Calculated properties

According to PBE+U, beta-Mn$_{2}$V$_{2}$O$_{7}$ has an average volume per atom of 13.3 A^3/atom. In the lab, it shows a volume of 12.85 Å³/atom (diffraction).
According to GGA-PBE, In3GaAlSb5 in Cm (-1.5% biaxial strain in the (100) plane) has an average volume per atom of 33.1 A^3/atom.
At the GGA-PBEsol level, intermetallic Cu$_{2}$MnSn in Ama2 (remark: not the ground state) shows an a of 4.263 Å, a cell length b of 9.456 Å, a unit cell dimension c of 5.541 Å, a crystal density of 8.942 g cm⁻³, an avg. NN distance r$_{NN}$ of 2.594 Å and a shortest Cu–neighbor distance in the first coordination shell of 2.548 Å.
According to PET-OMat-S (machine-learned potential), SiGe5N8 in Cc (-1.6% biaxial strain in the (001) plane) has a strain energy of 7.164 meV per atom and a ⟨σ$_{∥}$⟩ (tension positive) of -5.829 GPa.
According to r2SCAN+D3(BJ), 2H-WS$_{2}$ has a conduction-band effective mass of 0.53 m_0.
According to GGA-PBEsol, ScAlP2 in P4/mmm has an elastic stiffness constant C$_{13}$ of 44.93 GPa, an elastic stiffness constant C$_{33}$ of 197.5 GPa, an elastic stiffness constant C$_{44}$ of 35.10 GPa, a ν$_{VRH}$ of 0.263, a polycrystalline longitudinal sound velocity of 7.423 km/s and a transverse wave speed c$_{T}$ in a polycrystalline solid of 4.211 km/s.
According to GGA-PBEsol, intermetallic Co$_{3}$Ni$_{4}$Sn$_{4}$ in P3m1 has a crystal density of 9.513 g cm⁻³, an avg. NN distance r$_{NN}$ of 2.477 Å, an a of 4.184 Å, a unit cell dimension c of 10.20 Å and an average distance from the Sn site to the atoms in its nearest-neighbour shell of 2.645 Å.
According to GGA-PBE, Y2TaNbO8 in Immm (at 5 GPa) has an a of 6.446 Å, a cell length b of 6.896 Å, a unit cell dimension c of 7.084 Å, a crystal density of 6.113 g cm⁻³, an avg. NN distance r$_{NN}$ of 2.019 Å and a shortest Ta–neighbor distance in the first coordination shell of 1.951 Å.
According to CHGNet 0.3.0+D3(BJ) (machine-learned potential), the cadmium tin oxide CdSnO$_{2}$ in P4mm (pressure: 1 GPa) (remark: doubtful: it relaxed to a cell whose proportions differ from the given one's by over 8%) has a lowest Γ-point phonon frequency excluding acoustic modes (imaginary reported as negative) of 103.9 1/cm.
According to GGA-PBEsol, Hf2ZrSnO8 in Pmm2 has an enthalpy of formation of -3.11 eV/atom.
According to MACE-MPA-0 (machine-learned potential), LiH$_{4}$BiO$_{4}$ in P2/m (remark: doubtful: it includes the strain energy of another functional's geometry) has an enthalpy of formation of -1.30 eV/atom.
According to PBE+D3(BJ), WMo2S6 in Cm (-0.75% uniaxial strain along [010]) has an a of 12.16 Å, a cell length b of 3.131 Å, a unit cell dimension c of 9.445 Å, a crystal density of 6.106 g cm⁻³, an avg. NN distance r$_{NN}$ of 2.398 Å and a shortest Mo–neighbor distance in the first coordination shell of 2.395 Å.
According to GGA-PBEsol, In$_{6}$P$_{5}$As in C222 (biaxially strained by +1% in the (001) plane) has a theoretical minimum direct band gap of 0.277 eV.
At the DFT-LDA level, BaCdAsF in P4/nmm (remark: without LO-TO splitting) shows a top zone-centre optical mode of 262 1/cm.
At the GGA-PBEsol level, the zirconium molybdenum nitride ZrMoN$_{2}$ in R$\bar{3}$m (remark: without LO-TO splitting) shows a top zone-centre optical mode of 552 1/cm.
According to rigid-ion Morse (force field), ordered Zr$_{0.5}$Ti$_{0.5}$O$_{2}$ in Cmmm (+1.5% [010] uniaxial strain) has a strain energy of 4.053 meV per atom and a tension-positive uniaxial stress of 7.332 GPa.
According to PET-OMAD-S (machine-learned potential), ZnSiN$_{2}$ in P3m1 (pressure: 6 GPa) has an average volume per atom of 10.1 A^3/atom.
According to PET-OMat-S (machine-learned potential), intermetallic GaAl$_{2}$ in I4/mmm (pressure: 4 GPa) has an average volume per atom of 16.1 A^3/atom.
According to GGA-PBE, monoclinic NaOH has an average volume per atom of 11.2 A^3/atom. Experiment gives it a volume of 10.98 Å³/atom (diffraction).
At the GGA-PBE level, YGa2N3 in Immm shows a conduction-band effective mass of 0.09 m_0.
According to MS2, B3 BeSe (under uniaxial strain of +2% in the [110] direction, other dimensions fixed) has a strain energy of 3.325 meV per atom and a tension-positive uniaxial stress of 3.206 GPa.
According to PET-OMat-S (machine-learned potential), a free-standing 2D crystal of tantalum sulfide TaS$_{2}$ (remark: without LO-TO splitting) has a top zone-centre optical mode of 392 1/cm.
At the r2SCAN+rVV10 level, CdGeSe$_{2}$ in P$\bar{6}$m2 shows an average volume per atom of 30.7 A^3/atom.
According to GGA-PBEsol, a free-standing 2D crystal of As$_{2}$S$_{3}$ (uniaxially strained in-plane by -2%, normal to a shortest lattice vector) has a strain energy of 1.726 meV per atom and a uniaxial stress as force per unit width (positive for tension) of -0.551 N/m.
At the revPBE level, Sn$_{2}$CGe in R3m shows a DOS near E$_{F}$ (about ±0.2 eV) of 0.189 states/eV per atom and an average electron speed at the Fermi level of 4.472 10⁵ m/s.
At the GW (G0W0@PBE) level, MgSiN2 in P3m1 shows a theoretical band-gap energy of 2.77 eV. Measurements on MgSiN2 (wurtzite-type superstructure, orthorhombic, Pna21) find a band gap of 5.6 eV (powder, X-ray absorption and emission spectroscopy).
At the PET-OMat-S (machine-learned potential) level, the hafnium cobalt nickel silicide Hf$_{3}$Co$_{4}$Ni$_{2}$Si$_{6}$ in Fmmm shows an enthalpy of formation of -0.75 eV/atom.
According to MACE-MPA-0 (machine-learned potential), the titanium molybdenum silicide TiMoSi$_{2}$ in P2$_{1}$/m (remark: doubtful: it relaxed to a cell whose proportions differ from the given one's by over 8%) has a lowest Γ-point phonon frequency excluding acoustic modes (imaginary reported as negative) of 119.1 1/cm.
At the HSE06@PBE level, the magnesium mercury zinc sulfide Mg$_{2}$Hg$_{3}$Zn$_{3}$S$_{8}$ in P3m1 (biaxially strained by -1% in the (0001) plane) shows a theoretical minimum direct band gap of 1.244 eV.
According to GGA-PBEsol, SnGe$_{3}$Si$_{8}$ in P3m1 ((0001) in-plane biaxial strain of +2.4%, no out-of-plane cell relaxation) has a strain energy of 14.21 meV per atom and a ⟨σ$_{∥}$⟩ (tension positive) of 4.249 GPa.
According to GGA-PBE, the lithium vanadium chromium oxide Li$_{2}$VCrO$_{4}$ in C2/m has a theoretical band-gap energy of 0.00 eV.
At the r²SCAN level, the lithium bismuth titanium oxide LiBiTi$_{2}$O$_{6}$ in P4/mmm (remark: doubtful) shows a m$_{h}$* (harmonic average over directions) of 1.435 m_0.